Simulation summary

We ran GGA-PBEsol on Cs4PI [R-3m] and found that its bulk modulus B<sub>0</sub> is 8 GPa.
We ran PET-OMat-S (machine-learned potential) on CdBe<sub>4</sub>SSe<sub>4</sub> [I-4m2] and found that its bulk modulus B<sub>0</sub> is 69 GPa.
When CsRbCd<sub>2</sub>As<sub>2</sub> [P-3m1] is calculated with GGA-PBEsol, the bulk modulus B<sub>0</sub> is 28 GPa.
We ran GGA-PBEsol on NbAlN<sub>2</sub> [I4<sub>1</sub>/amd] and found that its bulk modulus B<sub>0</sub> is 293 GPa.
We ran r²SCAN on Sc<sub>3</sub>CoAu<sub>2</sub> [P4/mmm] and found that its bulk modulus B<sub>0</sub> is 111 GPa.
When Au<sub>6</sub>Pd [P4/mmm] is calculated with HSE06, the bulk modulus B<sub>0</sub> is 129 GPa.
We ran LDA on LiTlO [R-3m] and found that its bulk modulus B<sub>0</sub> is 45 GPa.
We ran GGA-PBEsol on CsKH2I4 [I422] and found that its bulk modulus B<sub>0</sub> is 10 GPa.
We ran HSE06+D3(BJ) on CaThBr<sub>6</sub> [C2/m] and found that its bulk modulus B<sub>0</sub> is 19 GPa.
When NaZn<sub>2</sub>GaO<sub>4</sub> [I-42m] is calculated with WC, the bulk modulus B<sub>0</sub> is 104 GPa.
We ran PET-OMat-S (machine-learned potential) on Ge<sub>2</sub>Si<sub>7</sub>C [R3m] and found that its bulk modulus B<sub>0</sub> is 86 GPa.
When RbNa<sub>2</sub>SbSeS<sub>3</sub> [Cm] is calculated with PET-OMAD-S+D3(BJ) (machine-learned potential), the bulk modulus B<sub>0</sub> is 22 GPa.
We ran GGA-PBEsol on PNSe [I2<sub>1</sub>2<sub>1</sub>2<sub>1</sub>] and found that its bulk modulus B<sub>0</sub> is 29 GPa.
We ran PET-OMat-S (machine-learned potential) on TaB<sub>2</sub> [P6<sub>3</sub>/mmc] and found that its bulk modulus B<sub>0</sub> is 266 GPa. Measurements on TaB2 (AlB2-type hexagonal, P6/mmm) find a bulk modulus of 336.3 GPa (powder, equation of state from high-pressure X-ray diffraction).
We ran HSEsol on CoBiSe [Pmn2<sub>1</sub>] and found that its bulk modulus B<sub>0</sub> is 110 GPa.
We ran GGA-PBEsol on Hg<sub>4</sub>SSe<sub>2</sub>Te [C2/m] and found that its bulk modulus B<sub>0</sub> is 66 GPa.